Computed values

Y₂Ag₅Si₂ (P4/mmm)
functional: PBEsol
lowest optical phonon at the zone centre (negative if imaginary): 54.29 cm⁻¹

Hg₃STe₂ (Imm2), using the Cd₃STe₂ cell parameters
functional: PET-OMAD-S (machine-learned potential)
shear modulus (Hill average): 12.27 GPa
Young's modulus (Hill average): 33.94 GPa
Poisson's ratio (Hill average): 0.383
longitudinal speed of sound in a polycrystal: 2.844 km/s
transverse speed of sound in a polycrystal: 1.238 km/s
elastic Debye temperature: 132.9 K

Ti₃Cu₄ (I4/mmm), under uniaxial strain of -2.4% in the [001] direction
functional: SOGGA
density of states within about 0.2 eV of the Fermi level: 0.552 states/eV per atom
spin polarisation near the Fermi level: 3.94 %
largest spin moment on one atom: 0.230 μB
expt.: unstrained Ti3Cu4 (I4/mmm): ordered moment 0.17 μB (single crystal, for Ti, 5 K, single-crystal neutron diffraction)

ErNiSb (F4̄3m), using the ErNiBi cell parameters
functional: r2SCAN
net moment: 1.00 μB per atom

GeBiTe₃ (P3̄1m)
functional: r2SCAN+D3(BJ)
remark: doubtful
mean electron mass: 0.19 electron masses

CePtGa₂ (Cmcm)
functional: r2SCAN
remark: doubtful: the average over energy may be far from the value at the Fermi level itself, and can even change the other way
density of states within about 0.2 eV of the Fermi level: 1.115 states/eV per atom

ordered SnS₁.₂₅Te₀.₇₅ (P3m1)
functional: HSE06+D3(BJ)
remark: doubtful: it includes the strain energy of another functional's geometry
energy of formation: -0.35 eV per atom

CSi5 (R32)
functional: GFN1-xTB (tight binding)
volume: 17.6 Å³ per atom

Hf2PtGe (P21/m)
functional: SevenNet-0 (machine-learned potential)
shear modulus (Hill average): 27.36 GPa
Young's modulus (Hill average): 77.27 GPa
Poisson's ratio (Hill average): 0.412
longitudinal speed of sound in a polycrystal: 3.649 km/s
transverse speed of sound in a polycrystal: 1.410 km/s
elastic Debye temperature: 178.9 K

BeHgZn3Se5 (C222), C2 order with 40% unlike pairs
functional: optB88-vdW+U
remark: doubtful: it includes the strain energy of another functional's geometry
energy relative to the Imm2 order with 40% unlike pairs: 2.238 meV/atom

Sc₄SeO₂ (R3̄m)
functional: SevenNet-0 (machine-learned potential)
remark: doubtful: it relaxed to a cell whose proportions differ from the given one's by over 8%; without LO-TO splitting
top optical phonon: 401 cm⁻¹

sulfuryl chloride (SO₂Cl₂) (Fdd2), pressure: 4 GPa
functional: r2SCAN+rVV10
mean electron mass: 1.49 electron masses